The (100) surface of Y2IrGe (space group P21/m) (10.7 Å film) was studied in DFT-PBEsol, where its electronic density of states near the Fermi level (within about 0.2 eV) equals 0.839 states/eV per atom.
Within hybrid DFT (HSE06), the (010) face of monoclinic Cu₂CdSiSSe₃ (space group Cm, #8) (8.0 Å thick film) is found to have a conduction band minimum below the vacuum level of 3.98 eV.
A neutral zinc vacancy defect (v_Zn) in tetragonal HfRh₂Zn (space group P4/mmm, #123) (32-atom cell, μ_i = μ_i(pure element)) was studied in rev-vdW-DF2 (remark: doubtful: it includes the strain energy of another functional's geometry), where its ΔE_f equals 2.35 eV.
Within r²SCAN-L, SrZn4Si3 (space group P4/mmm) is found to have an electronic density of states near the Fermi level (within about 0.4 eV) of 0.213 states/eV per atom.
Within BLYP, monoclinic BaZn₂AlGe (space group C2, #5) is found to have an electronic density of states near the Fermi level (within about 0.4 eV) of 0.303 states/eV per atom.
Within DFT (r2SCAN), the (100) surface of Sr2Pd2Bi3 (space group C2/m) (5.3 Å film) is found to have a surface energy σ of 0.44 J/m2.
The (110) face of tetragonal Ir₃Rh₂ (space group I4/mmm, #139) (5.7 Å thick film) was studied in DFT (r2SCAN), where its work function φ equals 5.22 eV.
A fluorine-on-oxygen substitution (F_O) (site 8 of 9) in monoclinic Al₂O₃ (alumina) (space group Pm, #6) (1-in-18 replacement) was studied in DFT (LDA) (remark: doubtful: it includes the strain energy of another functional's geometry), where its substitution energy E_sub equals 3.05 eV.
An ultrathin sheet of monoclinic ordered WSe₀.₅Te₁.₅ (space group Cm, #8) (3 monolayers) was studied in rVV10, where its cleavage energy equals 0.49 J/m2.
Within DFT (LDA), As substituting for S (site 2 of 2) in Ag2In2S3Te (space group C2) (1 in 12) (remark: doubtful: it includes the strain energy of another functional's geometry) is found to have a substitution energy E_sub of 1.78 eV.
Within DFT-PBEsol, Al substituting for Si (4-fold site) in a sheet of Si2Te3 (1 in 16) is found to have a calculated energy separation between the highest filled and lowest empty states of 0.000 eV.
Within hybrid DFT (HSE06), the (100) surface of RhAl8 (space group I4/mmm) (12.6 Å film) (remark: doubtful: it includes the strain energy of another functional's geometry) is found to have a surface energy σ of 1.08 J/m2.
Within r²SCAN+D3(BJ), the (100) face of orthorhombic HfTi₂O (space group Cmmm, #65) (4.6 Å thick film) is found to have a surface energy σ of 2.29 J/m2.
A neutral magnesium-on-tin antisite defect (Mg_Sn) (site 3 of 4) in a sheet of ordered Mg₀.₅Zn₀.₅Sn₂O₃ (36-atom supercell) was studied in DFT (r2SCAN) (remark: doubtful), where its conduction band minimum below the vacuum level equals 2.58 eV.
Within DFT (r2SCAN), a tantalum-on-vanadium substitution (Ta_V) (site 2 of 2) in tetragonal V₄MnIr₅ (space group P4/mmm, #123) (x_Ta = 25%) is found to have an electronic density of states near the Fermi level (within about 0.4 eV) of 0.717 states/eV per atom, a spin polarization around the Fermi energy of 17.65 %, a net spin magnetisation per cell of 7.033 μB and a maximum site-projected spin moment of 3.815 μB.
Within PET-OMat-S (machine-learned potential), an arsenic-on-tellurium substitution (As_Te) (site 1 of 4) in trigonal Hf₃S₂Te₄ (space group P3m1, #156) (1-in-16 replacement) (remark: doubtful: it includes the strain energy of another functional's geometry) is found to have a substitution energy E_sub of 0.72 eV.
monoclinic Y₃LuSi₄ (space group Cm, #8) was studied in PET-OMat-S (machine-learned potential), where its mean atomic volume equals 21.4 A^3/atom.
Within r²SCAN+SOC, the (10-10) face of hexagonal Ru₅Ir (space group P-62m, #189) (16.2 Å thick film) is found to have an electronic density of states near the Fermi level (within about 0.2 eV) of 1.152 states/eV per atom.
A neutral niobium vacancy defect (v_Nb) (site 3 of 5) in orthorhombic Nb₁₁W (space group Immm, #71) (36-atom supercell) was studied in DFT (r2SCAN) (remark: doubtful: the result may have an error that comes from the set-up or the analysis), where its mean radial shift ⟨Δr⟩ of the defect's first neighbours (negative if inward) equals -0.044 Å.
Within hybrid DFT (HSE06), the (100) face of tetragonal Ni₄Cu₃Zn (space group I4/mmm, #139) (7.9 Å thick film) is found to have a calculated band gap of 0.00 eV.
A neutral selenium vacancy defect (v_Se) (site 1 of 4) in monoclinic NaCr₅Se₈ (space group C2/m, #12) (28-atom supercell) was studied in PBEsol+DMFT, where its largest long-lived d-shell local moment in the paramagnetic state equals 3.809 μB and its largest equal-time local magnetic moment of any d shell equals 3.948 μB.
rhombohedral CdIn₄As₄Se (space group R3m, #160) was studied in hybrid DFT (HSE06), where its calculated E_g^dir equals 0.365 eV.
Within DFT-PBEsol, cubic BaWO₃ (space group Pm-3m, #221) is found to have a calculated band gap of 0.00 eV.
Within DFT (r2SCAN), CaWO4 (space group I41/a) is found to have a cell parameter a of 5.259 Å and a cell parameter along the c axis of 11.36 Å. In experiments on it, a = 5.242, c = 11.372 Å (scheelite, 298 K, X-ray diffraction).
Within r²SCAN+rVV10, the (110) face of cubic Y₂CoZn (space group Fm-3m, #225) (4.8 Å thick film) is found to have a work function φ of 3.02 eV.
Within RS-DDH+SOC, monoclinic Sr₂CdTeO₆ (space group C2/m, #12) is found to have a calculated max. energy gap near E_F of 4.268 eV and a calculated energy separation between the highest filled and lowest empty states of 4.268 eV. In experiments on Sr2CdTeO6 (P21/c), the band gap is 3.8 eV (powder, diffuse reflectance).
Within DFT (r2SCAN), a neutral lead-on-tellurium antisite defect (Pb_Te) in rhombohedral ordered PbS₀.₅Te₀.₅ (space group R-3m, #166) (32-atom supercell) is found to have a net spin magnetisation per cell of 1.998 μB and a maximum site-projected spin moment of 0.375 μB.
Within DFT (r2SCAN), the (100) face of monoclinic Co₂Ge₃O₈ (space group C2/m, #12) (14.3 Å thick film) is found to have a net magnetic moment μ of 0.46 μB per atom.
Within optB88-vdW, a neutral iridium-on-copper antisite defect (Ir_Cu) in cubic IrCuAl₂ (space group Fm-3m, #225) (32-atom supercell) is found to have an electronic density of states near the Fermi level (within about 0.4 eV) of 0.321 states/eV per atom.
The (010) face of monoclinic Cu₂ZnSiSSe₃ (space group Cm, #8) (3.8 Å thick film) was studied in DFT (LDA), where its calculated E_g^dir equals 1.967 eV.
The (110) surface of Ir2ZnGa (space group P4/mmm) (10.6 Å film) was studied in hybrid DFT (HSE06) (remark: doubtful), where its electronic density of states near the Fermi level (within about 0.2 eV) equals 0.299 states/eV per atom.
The (101) face of tetragonal AgCu₄ (space group P4/nmm, #129) (10.7 Å thick film) was studied in hybrid DFT (HSE06), where its calculated band gap equals 0.00 eV.